{"formula": "ordered AlAs0.5Sb0.5", "sg": "P3m1", "xc": "PET-MAD-S 1.6 (machine-learned potential)", "c44 [GPa]": 26.77, "Poisson's ratio νH in the Hill approximation": 0.268, "theoretical Vickers hardness (Hv, empirical model) [GPa]": 4.850, "longitudinal wave velocity of the polycrystalline aggregate [km s⁻¹]": 5.054, "transverse elastic wave velocity in the polycrystal [km s⁻¹]": 2.844, "Debye temperature from elastic wave velocities [K]": 317.2}
{"formula": "Cu", "xc": "DFT (PBEsol)", "c44 [GPa]": 89.29, "Poisson's ratio νH in the Hill approximation": 0.343, "longitudinal wave velocity of the polycrystalline aggregate [km s⁻¹]": 5.109, "transverse elastic wave velocity in the polycrystal [km s⁻¹]": 2.501, "Debye temperature from elastic wave velocities [K]": 370.0, "experimental value": "C44 = 75 GPa (single crystal, 300 K), Poisson's ratio = 0.35 (fcc), longitudinal speed of sound = 4700 m/s (mean value), transverse speed of sound = 2300 m/s (fcc), Debye temperature = 310 K (fcc, approximate, temperature dependent)"}
{"formula": "BaSrHfTiO6", "sg": "P4/nmm", "xc": "SevenNet-0 (machine-learned potential)", "c44 [GPa]": 93.29}
{"formula": "ordered Sn0.125Ge0.875", "sg": "P3m1", "xc": "DFT (PBE)", "c44 [GPa]": 32.54}
{"formula": "Te", "sg": "P3121", "xc": "DFT (PBE)", "c44 [GPa]": 55.83, "Poisson's ratio νH in the Hill approximation": 0.263, "longitudinal wave velocity of the polycrystalline aggregate [km s⁻¹]": 3.623, "transverse elastic wave velocity in the polycrystal [km s⁻¹]": 2.055, "Debye temperature from elastic wave velocities [K]": 210.0, "experimental value": "C44 = 31.4 GPa (trigonal, adiabatic), Poisson's ratio = 0.33 (hexagonal), longitudinal speed of sound = 2610 m/s (hexagonal, 293 K), transverse speed of sound = 1.41 km/s (polycrystal, 98% dense, ultrasonic pulse-echo), Debye temperature = 152 K (calorimetric, handbook value)"}
{"formula": "Br2O5Ru2Sr3", "sg": "I4/mmm", "xc": "MACE-MPA-0 (machine-learned potential)", "c44 [GPa]": 15.91, "Poisson's ratio νH in the Hill approximation": 0.332, "longitudinal wave velocity of the polycrystalline aggregate [km s⁻¹]": 4.181, "transverse elastic wave velocity in the polycrystal [km s⁻¹]": 2.096, "Debye temperature from elastic wave velocities [K]": 268.7}
{"formula": "Ag2LiPS4", "sg": "I-42m", "xc": "PET-OMat-S (machine-learned potential)", "c44 [GPa]": 21.34, "Poisson's ratio νH in the Hill approximation": 0.350, "longitudinal wave velocity of the polycrystalline aggregate [km s⁻¹]": 4.122, "transverse elastic wave velocity in the polycrystal [km s⁻¹]": 1.979, "Debye temperature from elastic wave velocities [K]": 237.8}
{"formula": "Al5B2P7", "sg": "R3m", "xc": "PET-OMAD-S (machine-learned potential)", "c44 [GPa]": 44.03, "Poisson's ratio νH in the Hill approximation": 0.280, "theoretical Vickers hardness (Hv, empirical model) [GPa]": 7.379, "longitudinal wave velocity of the polycrystalline aggregate [km s⁻¹]": 8.026, "transverse elastic wave velocity in the polycrystal [km s⁻¹]": 4.439, "Debye temperature from elastic wave velocities [K]": 563.4}
{"formula": "Fe2CoPd2", "sg": "I4mm", "xc": "PET-OMat-S (machine-learned potential)", "c44 [GPa]": 93.83}
{"formula": "Ba3Nb2O9Sn", "sg": "P4/mmm", "xc": "MACE-MPA-0 (machine-learned potential)", "c44 [GPa]": 66.04, "Poisson's ratio νH in the Hill approximation": 0.261, "longitudinal wave velocity of the polycrystalline aggregate [km s⁻¹]": 5.920, "transverse elastic wave velocity in the polycrystal [km s⁻¹]": 3.368, "Debye temperature from elastic wave velocities [K]": 456.2}
{"formula": "CdCsN2Y", "sg": "P-4m2", "xc": "PET-MAD-S 1.6 (machine-learned potential)", "c44 [GPa]": 5.82, "Poisson's ratio νH in the Hill approximation": 0.292}
{"formula": "alpha-Bi2Se3", "xc": "GFN1-xTB (tight binding)", "c44 [GPa]": 16.03, "Poisson's ratio νH in the Hill approximation": 0.331}